DFT results

PbSnO3 (P4mm) by HSE06 hybrid DFT → computed VBM–CBM gap 2.50 eV; vs experimental value: PbSnO3 (Fd-3m): band gap 2.8 eV (powder, UV-vis diffuse reflectance)
hexagonal CdSe by DFT (PBEsol) → computed VBM–CBM gap 0.48 eV; vs experimental value: band gap 1.74 eV (300 K)
Sr3CaSe4 (Cmmm), -0.8% biaxial strain in the (001) plane by r²SCANh → computed VBM–CBM gap 3.16 eV
SiGe7 (Cm), at 4 GPa by DFT (PBEsol) (remark: doubtful: the gap is so narrow that the bands may be crossed or inverted) → computed VBM–CBM gap 0.07 eV
Ta2O5 (I4/mmm), at 2 GPa by HSE06@PBE → computed VBM–CBM gap 3.50 eV; vs experimental value: Ta2O5 (phase not stated) at ambient pressure: band gap 4.0 eV (approximate)
Ga3AlP4 (Pmm2), -3% uniaxial strain along [001], other dimensions held by GLLB-SC → computed VBM–CBM gap 2.29 eV
GeSiO4 (#20), uniaxial ε_[001] = +2%, ε⊥ = 0 by GLLB-SC → computed VBM–CBM gap 7.73 eV
ZrO2 (P42/nmc), +2% biaxial strain in the (001) plane, other dimensions held by vdW-DF-cx → computed VBM–CBM gap 3.58 eV; vs experimental value: unstrained ZrO2 (tetragonal, P42/nmc): band gap 5.8 eV
Sn3SiO8 (#47), ε_biax = -2% in the (010) plane by r²SCAN+rVV10 → computed VBM–CBM gap 1.88 eV
ZrTiSSe3 (P3m1), at 3 GPa by DFT-LDA → computed VBM–CBM gap 0.00 eV
Mg3Sb2 (P-3m1), -1.5% biaxial strain in the (0001) plane by GW (G0W0 from PBEsol) → computed VBM–CBM gap 0.64 eV; vs experimental value: unstrained Mg3Sb2 (P-3m1): band gap 0.82 eV (0 K)
CuScW2O8 (#3) by HSE06 hybrid DFT → computed VBM–CBM gap 1.69 eV
AgSbO2 (C2/m) by HSE06@PBE → computed VBM–CBM gap 2.70 eV
CdMnSeTe (#8) by DFT-LDA → computed VBM–CBM gap 0.44 eV
Cu3PSe4 (#31), ε_biax = +0.5% in the (100) plane by PBE+D3 → computed VBM–CBM gap 0.19 eV; vs experimental value: unstrained Cu3PSe4 (Pmn21): band gap 1.35 eV (optical band gap)
γ-TeO2 (P212121), +1% biaxial strain in the (100) plane by PBE0@PBE → computed VBM–CBM gap 4.75 eV; vs experimental value: unstrained TeO2 (amorphous): optical gap 3.79 eV (UV optical absorption)